Calculated properties

[DFT-PBEsol] CaCo2P2(100) (No. 139), 3.8 Å film: density of states within about 0.2 eV of the Fermi level = 0.907 states/eV per atom, largest spin moment on one atom = 0.000 μB
[DFT-r2SCAN] CSi7(010) (No. 8), 9.1 Å film: density of states within about 0.2 eV of the Fermi level = 0.226 states/eV per atom
[DFT-r2SCAN] Co (Fm-3m): density of states within about 0.2 eV of the Fermi level = 0.661 states/eV per atom, mean Fermi velocity = 5.395 10⁵ m/s, spin polarisation near the Fermi level = -61.03 %, largest spin moment on one atom = 1.943 μB [experiment: Co (cubic close-packed (fcc), nanocrystalline, Fm-3m): ordered moment 1.8 μB (film, 21.6 nm, for Co, 300 K, SQUID magnetometry)]
[DFT-PBE] PtAg3(111) (No. 221), 6.9 Å film (remark: doubtful): density of states within about 0.2 eV of the Fermi level = 0.261 states/eV per atom
[DFT-PBEsol] TiGeSi(001) (No. 15), 6.5 Å film: density of states within about 0.2 eV of the Fermi level = 0.995 states/eV per atom
[DFT-PBE] SrSi2 (strontium disilicide), (11-20)-cut slab, about 10 Å thick, with Ba for the outermost Sr (remark: doubtful): density of states within about 0.2 eV of the Fermi level = 0.262 states/eV per atom
[DFT-r2SCAN] Ta2NbC3(100) (No. 12), 20.0 Å film: density of states within about 0.2 eV of the Fermi level = 0.266 states/eV per atom
[DFT-PBEsol] TiTaSiGe (Pmmn), (100) surface, 7.2 Å film: density of states within about 0.2 eV of the Fermi level = 0.546 states/eV per atom
[DFT-PBEsol] Mn2Fe2Co (No. 8): density of states within about 0.2 eV of the Fermi level = 1.477 states/eV per atom, spin polarisation near the Fermi level = -10.78 %, largest spin moment on one atom = 1.032 μB
[DFT-PBE] 1T-nickel ditelluride(10-10) (No. 164), 13.3 Å film: density of states within about 0.2 eV of the Fermi level = 0.540 states/eV per atom
[DFT-PBEsol] Lu2Pd2In (P4/mbm), (100) surface, 7.6 Å film (remark: doubtful: the k-mesh, or the interpolation on it, may be too coarse): density of states within about 0.2 eV of the Fermi level = 0.614 states/eV per atom
[RPBE] HfCoNiSi2(100) (No. 119), 5.6 Å film: density of states within about 0.2 eV of the Fermi level = 0.982 states/eV per atom